We ran DFT-PBE on SnSi6C7 [R3m, no. 160] ((11-20)-plane biaxial strain: +1%) and found that its theoretical energy gap is 0.6 eV.

We ran DFT-PBE on ReTi2WS8 [P-6m2, no. 187] ((0001)-plane biaxial strain: +1.6%) (remark: doubtful: the cells may be in different spin or electronic states, so their differences needn't come from the stated change) and found that its magnetic moment is 0.0 μ_B/atom.

When Al2Sc3YN6 [P3m1, no. 156] (P3m1-type order, 25% pairs of dissimilar atoms) is calculated with DFT-PBE, the heat of formation is -1.5 eV atom⁻¹.

When ZrSiO4 [I41/amd, no. 141] (under uniaxial strain of -4.5% in the [110] direction, other dimensions fixed) is calculated with DFT-PBE, the strain energy Es is 21.03 meV atom⁻¹ and the axial stress under uniaxial loading (tensile positive) is -13.39 GPa.

We ran rev-vdW-DF2 on a 2D form of GaS (same cell size and shape as GaSe) and found that its E_vac − E_VBM is 6.0 eV.

We ran PET-OMAD-S (machine-learned potential) on RuTiHfN3 [P3m1, no. 156] (remark: without LO-TO splitting) and found that its ω_max(Γ) is 563 cm^-1.

When Pb5C3Ge2 [P3m1, no. 156] is calculated with DFT-PBEsol, the heat of formation is 1.1 eV atom⁻¹.

We ran SevenNet-0 (machine-learned potential) on wurtzite BeO and found that its B0 is 208 GPa. Experimentally, BeO (P63mc) has a bulk modulus of 214 GPa (ultrasonics).

We ran PET-OMat-S (machine-learned potential) on Pd3CoSi4 [Pm, no. 6] and found that its B0 is 153 GPa.

We ran AM05 on PbGaIn10 [C2, no. 5] and found that its electronic DOS in a window of about ±0.4 eV centered on the Fermi energy is 0.442 states/eV per atom.

When Hg3Zn3SeTe5 [P3m1] (+1.5% biaxial strain in the (0001) plane) is calculated with Stillinger-Weber (force field), the cell volume per atom is 30 Å3/atom.

We ran DFT-PBE on CoVB2 [I-4m2, no. 119] and found that its electronic DOS in a window of about ±0.2 eV centered on the Fermi energy is 0.493 states/eV per atom.

When Ti2CaSrO6 [I-42m, no. 121] (-4.5% (001) biaxial strain, out-of-plane dimension fixed) is calculated with DFT-PBEsol, the theoretical energy gap is 2.5 eV.

When Ni3Si [Pm-3m, no. 221] ((001)-plane biaxial strain: +2%) is calculated with GFN1-xTB (tight binding) (remark: without LO-TO splitting), the ω_max(Γ) is 155 cm^-1.

We ran DFT-PBEsol on a sheet of HfZrSe4 (+2.4% biaxial strain in its plane) and found that its theoretical energy gap is 0.7 eV.

When SnAl3 [Pm-3n, no. 223] (same cell size and shape as Zr3Sn) is calculated with DFT-PBEsol, the mean distance to the closest neighbouring atom is 2.867 Å and the average of the 14 shortest interatomic distances from the Al site is 3.236 Å.

When ZnHgTe2 [P-4m2, no. 115] (under uniaxial strain of -4.5% in the [001] direction) is calculated with PET-OMat-S (machine-learned potential) (remark: without LO-TO splitting), the ω_max(Γ) is 159 cm^-1.

When Cr2WNbN2 [P4/nmm, no. 129] ((100)-plane biaxial strain: +1.5%) is calculated with DFT-PBE, the cell volume per atom is 11 Å3/atom.

When GaScO3 [R32, no. 155] is calculated with DFT-PBEsol, the G_Hill is 84.00 GPa, the Hill-averaged Young's modulus is 221.3 GPa, the C11 is 339.7 GPa, the C12 is 163.1 GPa and the C13 is 132.8 GPa.

We ran DFT-PBE on Cd5S4Se [R3m, no. 160] and found that its electron effective mass is 0.11 m_e.

We ran r2SCAN+rVV10 on SnNbSe4 [P-3m1, no. 164] (remark: doubtful: it includes the strain energy of another functional's geometry) and found that its heat of formation is -0.6 eV atom⁻¹.

We ran DFT-PBE on Co3PdSi2 [P-3m1, no. 164] (at p = 3 GPa) and found that its electronic DOS in a window of about ±0.2 eV centered on the Fermi energy is 0.652 states/eV per atom, its spin polarization around the Fermi energy is -15.88 % and its maximum local spin moment is 0.522 μ_B.

When TaVBa4O8 [C2/m, no. 12] is calculated with DFT (r2SCAN), the maximum local spin moment is 1.710 μ_B.

When sinoite (Si2N2O) is calculated with SevenNet-l3i5 (machine-learned potential), the cell volume per atom is 12 Å3/atom. Experiment gives Si2N2O (Cmc21) a volume of 11.81 Å³/atom (diffraction).